Computed values

1. Al2SeS, sheet: PBEsol+D3(BJ)-ATM+SOC (remark: doubtful) CBM depth below vacuum 4.1 eV
2. hexagonal GaP, +1.6% equibiaxial strain in (10-10), other strain components zero: DFT (LDA) calculated electronic band gap 1.1 eV [experiment: GaP (P63mc): band gap = 2.19 eV (nanostructure, film, 10 K, photoluminescence excitation)]
3. La2FeAlO6 in P4/mmm: PET-OMat-S (machine-learned potential) bulk modulus B 128 GPa
4. HfTaCN in R3m, rhombohedral: LAK density of states within about 0.2 eV of the Fermi energy 0.290 states/eV per atom, mean Fermi velocity ⟨v$_{F}$⟩ 7.701 10⁵ m/s
5. MnCr2O4 in F-43m, -2% biaxial strain in the (001) plane: DFT-PBEsol mean atomic volume 10 Å³ per atom [experiment: unstrained MnCr2O4 (Fd-3m): volume = 10.72 Å³/atom (diffraction)]
6. MoWV$_{2}$S$_{8}$ in Pmm2, orthorhombic: PBE+D3(BJ) (remark: doubtful) density of states within about 0.4 eV of the Fermi energy 0.456 states/eV per atom
7. PtHfSe$_{4}$ in P2/m, monoclinic: PET-OMat-S (machine-learned potential) (remark: doubtful: it includes the strain energy of another functional's geometry) formation energy from the elements -0.8 eV per atom
8. Co$_{6}$NbTa in P4/mmm, tetragonal, [001] axis strained uniaxially by +1.5%: DFT-PBE density of states within about 0.2 eV of the Fermi energy 0.938 states/eV per atom
9. GeSiO$_{4}$ in C2, monoclinic, (010) in-plane biaxial strain of +3%: MACE-MPA-0 (machine-learned potential) mean atomic volume 17 Å³ per atom
10. Ge$_{5}$SiN$_{8}$ in F-43m, cubic, [001] axis strained uniaxially by +1.5%: DFT-PBE density 5.969 g/cc, average nearest-neighbor distance 1.901 Å, minimum first-shell distance around Si 1.833 Å, longest Si bond length in the first coordination shell 1.833 Å, average lateral strain -0.418 %
11. Re$_{2}$SSe$_{3}$ in P-6m2, hexagonal: PBE+D3(BJ) mean atomic volume 18 Å³ per atom
12. Sn$_{5}$Si$_{6}$ in C2/c, monoclinic, external pressure of 8 GPa: DFT-PBEsol longest Sn bond length in the first coordination shell 3.221 Å, volumetric strain -9.469 %
13. PbSe$_{2}$O$_{5}$ in P2$_{1}$/c, monoclinic, [010] axis strained uniaxially by -0.5%: DFT-PBEsol hole effective mass (harmonic mean over directions) 1.458 m_0, strain energy E$_{s}$ 0.170 meV per atom, stress along the uniaxial loading direction (positive for tension) -0.367 GPa
14. Na2BaNI in P4/mmm: DFT-PBEsol lattice parameter a 4.943 Å, c lattice constant 5.311 Å, density 4.149 g/cc, average nearest-neighbor distance 2.713 Å
15. AlDy$_{3}$N in Pm-3m, cubic: DFT-PBEsol formation energy from the elements -0.9 eV per atom
16. Ga2AlSbAs2 in Cm: DFT-PBEsol hole effective mass (harmonic mean over directions) 0.097 m_0
17. wurtzite ZnO in P6$_{3}$mc, hexagonal, (0001) in-plane biaxial strain of -1.5%: HSE06@PBE calculated direct band gap 2.569 eV [experiment: unstrained ZnO (hexagonal, P63mc): band gap = 3.35 eV]
18. GeSi$_{4}$ in R3m, rhombohedral: mBJ hole effective mass (harmonic mean over directions) 0.237 m_0
19. Pt$_{4}$GeSi$_{3}$ in Pm, monoclinic: PET-OMAD-S (machine-learned potential) wavenumber of the lowest-lying optical phonon at the Brillouin zone centre (negative if imaginary) 11.78 cm^-1
20. CdCl2-type CoCl$_{2}$, [11-20] axis strained uniaxially by -0.8%: vdW-DF-cx wavenumber of the lowest-lying optical phonon at the Brillouin zone centre (negative if imaginary) 162.6 cm^-1
21. Cr$_{4}$ZrHfN$_{6}$ in P3m1, trigonal, lattice fixed to that of HfZrTi$_{4}$N$_{6}$: DFT-PBEsol (remark: doubtful) density of states within about 0.4 eV of the Fermi energy 0.841 states/eV per atom
22. NaSbSe$_{2}$ in R-3m, rhombohedral: DFT-r2SCAN mean atomic volume 26 Å³ per atom
23. TiSrO$_{3}$ in Amm2, orthorhombic: GW (G0W0@PBE) calculated electronic band gap 3.4 eV [experiment: TiSrO3 (Pm-3m): band gap = 3.2 eV (powder, photoelectrochemical photocurrent spectrum)]
24. AgNO$_{3}$ in R-3c, rhombohedral, lattice fixed to that of NaNO$_{3}$: DFT-PBE hole effective mass (harmonic mean over directions) 2.296 m_0